{"formula": "T′-Sm2CuO4", "sg": "I4/mmm", "xc": "MACE-MPA-0 (machine-learned potential)", "volume [Å³/atom]": 13.4}
{"formula": "Al2PAs", "sg": "Cm", "xc": "PET-OMAD-S (machine-learned potential)", "volume [Å³/atom]": 21.6}
{"formula": "Ti2NbMoSi4", "sg": "Pmm2", "xc": "MS2", "volume [Å³/atom]": 14.9}
{"formula": "In3Al2As5", "sg": "R3m", "xc": "PET-OMAD-S+D3(BJ) (machine-learned potential)", "volume [Å³/atom]": 25.3}
{"formula": "LaNbO4", "sg": "P-4m2", "xc": "SevenNet-l3i5 (machine-learned potential)", "volume [Å³/atom]": 12.9, "expt.": "LaNbO4 (C2/c): volume 13.85 Å³/atom (diffraction)"}
{"formula": "NbSiC2", "sg": "P6_3mc", "case": "at a pressure of 6 GPa", "xc": "GGA-PBE", "volume [Å³/atom]": 12.0}
{"formula": "Ti2SiGe", "sg": "Pmmm", "case": "-1% uniaxial strain along [001]", "xc": "MACE-MPA-0 (machine-learned potential)", "volume [Å³/atom]": 15.4}
{"formula": "TaNbN2", "sg": "Cm", "case": "-1.2% uniaxial strain along [001]", "xc": "GGA-PBEsol", "volume [Å³/atom]": 11.2}
{"formula": "Zr2TiGeO8", "sg": "Cm", "case": "at a pressure of 10 GPa", "xc": "PET-MAD-S 1.6 (machine-learned potential)", "volume [Å³/atom]": 12.4}
{"formula": "In2Al4NSb5", "sg": "P3m1", "xc": "PET-OMAD-S (machine-learned potential)", "volume [Å³/atom]": 27.4}
{"formula": "WZ InP", "case": "at a pressure of 1.5 GPa", "xc": "GGA-PBE", "volume [Å³/atom]": 25.8, "expt.": "InP (F-43m) at ambient pressure: volume 25.41 Å³/atom (diffraction)"}
{"formula": "Pb2FeSi2O7", "sg": "P-42_1m", "xc": "PBE+U", "volume [Å³/atom]": 15.2}